LiRuF6 [P312], +2.4% biaxial strain in the (0001) plane by GGA-PBEsol => highest spin moment of any atom 1.717 Bohr magnetons, strain energy 2.212 meV per atom, mean in-plane stress σ_∥ (positive = tensile) 1.153 GPa
Ni2PbO4 [Fd-3m] by HISS => highest spin moment of any atom 1.763 Bohr magnetons
CoPt3O6 [Cmmm], at 8 GPa by GGA-PBEsol (remark: not the ground state) => highest spin moment of any atom 2.519 Bohr magnetons
Fr2MoOI5 [I4mm], -4.5% uniaxial strain along [110], other dimensions held by GGA-PBEsol (remark: not the ground state) => highest spin moment of any atom 0.413 Bohr magnetons, strain energy 4.123 meV per atom, σ (uniaxial, tension positive) -0.752 GPa
CuSeO₃ (copper selenite) [P1̄], under 4 GPa by rVV10 (remark: not the ground state) => highest spin moment of any atom 0.601 Bohr magnetons; vs experiment: CuSeO3 (monoclinic, P21/c) at ambient pressure: ordered moment = 0.46 μB (for Cu, 1.5 K, neutron diffraction)
Cd₂MnS₃ [P6₃mc] by PBEsol+SOC (remark: not the ground state) => highest spin moment of any atom 4.335 Bohr magnetons, maximum absolute local orbital moment 0.002 Bohr magnetons
Cl₄InMoO [C2] by r2SCAN meta-GGA => highest spin moment of any atom 0.455 Bohr magnetons
Al₃Cl₄O₄V [Fmm2], using the Sc₃VO₄Cl₄ cell parameters by rVV10 => highest spin moment of any atom 1.639 Bohr magnetons
CoCr₂Mo [Fm3̄m] by GGA-PBEsol (remark: doubtful: a reported test of magnetic order or of stability may not show what is said of it) => highest spin moment of any atom 1.147 Bohr magnetons
ScSbNi2O6 [R3] by PBEsol+SOC (remark: not the ground state) => highest spin moment of any atom 1.546 Bohr magnetons, maximum absolute local orbital moment 0.135 Bohr magnetons; vs experiment: ordered moment = 1.87 μB (for Ni, in a helical model with equal moments, at 1.7 K, by neutron diffraction, on a powder)
Fe₃LiNa₂O₆ [C2/m] by LAK => highest spin moment of any atom 4.147 Bohr magnetons
MnSnF6 [Fm-3m] by MGGAC (remark: not the ground state) => highest spin moment of any atom 4.667 Bohr magnetons
AgBaKSe₄V [I4̄] by HSE06 hybrid DFT => highest spin moment of any atom 1.111 Bohr magnetons
Ca4MnFeN4 [Cm] by r²SCAN+SOC (remark: not the ground state) => highest spin moment of any atom 2.411 Bohr magnetons, maximum absolute local orbital moment 0.023 Bohr magnetons
AuMnO₂ [C2/m] by r2SCAN meta-GGA (remark: not the ground state) => highest spin moment of any atom 3.514 Bohr magnetons, density of states within about 0.2 eV of the Fermi energy 0.050 states/eV per atom, DOS spin polarization near E_F 99.65 %
Sr2FeTaO6 [Fm-3m] by HSE06 hybrid DFT (remark: not the ground state) => highest spin moment of any atom 4.192 Bohr magnetons
Cs2MoOF5 [I4mm] by LDA+U+SOC => highest spin moment of any atom 0.887 Bohr magnetons, maximum absolute local orbital moment 0.069 Bohr magnetons
Ni2SiO4 [Fd-3m], -1.6% biaxial strain in the (110) plane by PBEsol+SOC => highest spin moment of any atom 1.553 Bohr magnetons, maximum absolute local orbital moment 0.144 Bohr magnetons; vs experiment: unstrained Ni2SiO4 (Pnma): ordered moment = 2.08 μB (for Ni, 2 K, neutron powder diffraction)
xenotime-type gadolinium arsenate by HSE06 hybrid DFT => highest spin moment of any atom 6.949 Bohr magnetons
AlCrS₃ [Cmc2₁], using the CrAlSe₃ cell parameters by HSE06 hybrid DFT => highest spin moment of any atom 3.082 Bohr magnetons
NiSnF6 [R-3], at 2.5 GPa by MS-PBEl => highest spin moment of any atom 1.777 Bohr magnetons
Mn2CoAl [F-43m], -3% biaxial strain in the (110) plane by HSE06 hybrid DFT (remark: doubtful: the run may have ended in a false, metastable or unconverged electronic or spin state) => highest spin moment of any atom 3.726 Bohr magnetons
CoCuRh₄Ti₆ [I4/mmm] by GGA-PBEsol (remark: doubtful: two programs disagree under PBEsol) => highest spin moment of any atom 0.889 Bohr magnetons
FeTaO₄ (iron(III) tantalate) [F222] by HSE06 hybrid DFT => highest spin moment of any atom 4.130 Bohr magnetons; vs experiment: FeTaO4 (P42/mnm): ordered moment = 2.96 μB (for Fe, 77 K)
GdTaO₄ (gadolinium tantalate) [P2/c], +4.5% shear, axes [010] and [100] by OFR2 => highest spin moment of any atom 6.648 Bohr magnetons
PbRuTeO6 [P312], -1% biaxial strain in the (0001) plane by LAK => highest spin moment of any atom 1.485 Bohr magnetons
spinel nickel germanate by HSE06 hybrid DFT => highest spin moment of any atom 1.740 Bohr magnetons; vs experiment: ordered moment = 2.2 μB (spinel, for Ni, neutron diffraction)
perovskite gadolinium scandate, +1% [100] uniaxial strain by r2SCAN meta-GGA => highest spin moment of any atom 6.917 Bohr magnetons, strain energy 0.949 meV per atom, σ (uniaxial, tension positive) 2.433 GPa
F₆GaV [R3̄], (0001) plane strained biaxially by +0.75% by LDA+U => highest spin moment of any atom 1.845 Bohr magnetons
Ba₂O₆RuSc [Fm3̄m] by rSCAN (remark: not the ground state) => highest spin moment of any atom 2.011 Bohr magnetons; vs experiment: ordered moment = 2.04 μB (for Ru, 3 K, neutron powder diffraction)
UNI [P4/nmm] by LDA (VWN) => highest spin moment of any atom 1.794 Bohr magnetons
CuSiO₃ (copper metasilicate) [Pmma] by rMS-RPBEl (remark: not the ground state) => highest spin moment of any atom 0.695 Bohr magnetons